{"formula": "GdB6", "sg": "Pm-3m", "case": "on the r2SCAN structure", "xc": "r2SCAN+U, with Gd³⁺ and U = 5 eV", "computed E_g [eV]": 0.00}
{"formula": "NaV2O5", "sg": "Pmmn", "case": "structure from r2SCAN with a Hubbard U correction", "xc": "r2SCAN+U with independent particles and HSE06's gap, where absorption reaches 1 per μm", "computed optical gap E_opt [eV]": 1.55, "measured": "optical gap = 0.9 eV (single crystal, 300 K, ellipsometry)"}
{"formula": "scheelite-type sodium periodate", "xc": "r2SCANh", "volume [Å³ per atom]": 13.8, "measured": "volume = 14.18 Å³/atom (diffraction)"}
{"formula": "K4Ge(P2S6)2", "sg": "C2/c", "xc": "rVV10", "volume [Å³ per atom]": 25.4, "measured": "volume = 25.91 Å³/atom (293 K, diffraction)"}
{"formula": "portlandite slaked lime", "xc": "r2SCAN+D4", "bulk modulus B_0 [GPa]": 41, "measured": "bulk modulus = 37.8 GPa (powder, static compression)"}
{"formula": "Li2B4O7", "sg": "I41cd", "xc": "vdW-DF-cx", "volume [Å³ per atom]": 8.9, "measured": "volume = 8.89 Å³/atom (diffraction)"}
{"formula": "h-holmium manganite", "xc": "r2SCAN+D4", "remark": "4f moments left out", "local spin moment on Mn [μB]": 3.16, "measured": "ordered moment = 3.5 μB (hexagonal YMnO3 type, for Mn, neutron diffraction)"}
{"formula": "Nd3Ni13B2", "sg": "P6/mmm", "xc": "HSE06", "remark": "4f moments left out", "local spin moment on Ni [μB]": 0.81}
{"formula": "Cr5Si3", "sg": "I4/mcm", "xc": "BLYP", "heat of formation [eV atom⁻¹]": -0.09, "measured": "formation enthalpy = -270 kJ/mol"}
{"formula": "orthorhombic CuGeO3", "sg": "Pmma", "xc": "PBEsol", "unit cell dimension a [Å]": 8.523, "cell parameter along the b axis [Å]": 2.957, "c lattice constant [Å]": 4.875, "measured": "a = 8.5, b = 2.93, c = 4.8 Å (diffraction, on the paper's own axes)"}
{"formula": "zinc-blende CdTe", "sg": "F-43m", "xc": "HSE06", "bulk modulus B_0 [GPa]": 39, "measured": "bulk modulus = 42 GPa (cubic ZnS type, mean cation polyhedral modulus, equals crystal's by symmetry)"}
{"formula": "monoclinic bismuth iron molybdate", "xc": "HSE06", "high-frequency dielectric constant": 4.93}
{"formula": "iridarsenite (iridium diarsenide)", "sg": "P2_1/c", "xc": "HSEsol", "heat of formation [eV atom⁻¹]": -0.69}
{"formula": "EuB6 (europium hexaboride)", "sg": "Pm-3m", "xc": "PBEsol", "isotropic shear modulus [GPa]": 106, "polycrystalline Young's modulus E [GPa]": 261, "effective isotropic Poisson ratio": 0.227, "elastic stiffness coefficient c11 [GPa]": 453, "elastic stiffness coefficient c12 [GPa]": 12.0, "elastic stiffness coefficient c13 [GPa]": 12.0, "measured": "C11 = 415 GPa (single crystal, 200 K, ultrasonic), C12 = 42 GPa (single crystal, 200 K, ultrasonic)"}
{"formula": "ilmenite FeTiO3", "sg": "R-3", "case": "on the r2SCAN+U structure", "xc": "B3LYP", "computed E_g [eV]": 2.74}
{"formula": "Hf3Si2", "sg": "P4/mbm", "xc": "OFR2", "unit cell dimension a [Å]": 6.979, "c lattice constant [Å]": 3.632, "measured": "a = 6.988, c = 3.675 Å (X-ray diffraction)"}
{"formula": "CeN (cerium nitride)", "sg": "Fm-3m", "xc": "HSE06", "heat of formation [eV atom⁻¹]": -1.51, "measured": "formation enthalpy = -326.4 kJ/mol (298 K)"}
{"formula": "cochromite (cobalt chromite)", "xc": "rev-vdW-DF2", "local spin moment on Co [μB]": 2.21, "local spin moment on Cr [μB]": 2.29}
{"formula": "BiCu3O2(SeO3)2Cl", "sg": "Pmmn", "case": "structure from r2SCAN with the rVV10 vdW correction", "xc": "r2SCAN+rVV10 with independent particles and HSE06's gap, where absorption reaches 1 per μm", "remark": "by direct transitions alone, 0.25 eV above the indirect gap", "computed optical gap E_opt [eV]": 3.52}
{"formula": "CaMg2", "sg": "P6_3/mmc", "xc": "r2SCAN+rVV10", "unit cell dimension a [Å]": 6.218, "c lattice constant [Å]": 10.060, "measured": "a = 6.261, c = 10.157 Å (293 K, diffraction)"}
{"formula": "gray As", "sg": "R-3m", "xc": "BEEF-vdW", "remark": "it relaxed far from the starting structure", "unit cell dimension a [Å]": 3.646, "c lattice constant [Å]": 16.216, "measured": "a = 3.76, c = 10.55 Å (α (A7), hexagonal axes)"}
{"formula": "PrB6", "sg": "Pm-3m", "xc": "revPBE", "volume [Å³ per atom]": 10.3, "measured": "volume = 10.00 Å³/atom (diffraction)"}
{"formula": "CsGdZnTe3", "sg": "Cmcm", "xc": "PBEsol", "local spin moment on Gd [μB]": 6.90}
{"formula": "wolframite nickel tungstate", "xc": "HSE06", "local spin moment on Ni [μB]": 1.72, "measured": "ordered moment = 2.25 μB (single crystal, for Ni, single-crystal neutron diffraction)"}
{"formula": "InBr", "sg": "Cmcm", "xc": "rVV10", "volume [Å³ per atom]": 33.0, "measured": "volume = 32.67 Å³/atom (diffraction)"}
{"formula": "antifluorite potassium telluride", "xc": "BEEF-vdW", "heat of formation [eV atom⁻¹]": -1.06}
{"formula": "Li2CdGeS4", "sg": "Pmn2_1", "xc": "vdW-DF2", "computed smallest valence-to-conduction band separation at the same k-point [eV]": 1.84, "measured": "band gap = 3.1 eV"}
{"formula": "orthorhombic potassium sulphate", "xc": "r2SCAN0", "elastic stiffness coefficient c33 [GPa]": 62.0, "elastic stiffness coefficient c44 [GPa]": 13.6, "elastic stiffness coefficient c66 [GPa]": 20.9}
{"formula": "Tl3TaS4", "sg": "I-43m", "xc": "r2SCAN+rVV10", "volume [Å³ per atom]": 28.0, "measured": "volume = 28.20 Å³/atom (diffraction)"}
{"formula": "β-brass (CuZn)", "sg": "Pm-3m", "xc": "revTPSS", "longitudinal sound velocity [km s⁻¹]": 4.79, "transverse sound velocity v_t [km s⁻¹]": 2.19, "Debye characteristic temperature [K]": 281, "measured": "Debye temperature = 249 K (β' (CsCl type), Debye model fit to recoilless fraction, Mössbauer recoilless fraction)"}
{"formula": "monoclinic gallium(III) sulfide", "xc": "r2SCAN", "heat of formation [eV atom⁻¹]": -0.81, "measured": "formation enthalpy = -122.8 kcal/mol (298 K)"}
{"formula": "NaCeP2Se6", "sg": "P2_1/c", "xc": "rev-vdW-DF2", "net magnetic moment μ [Bohr magnetons per atom]": 0.10}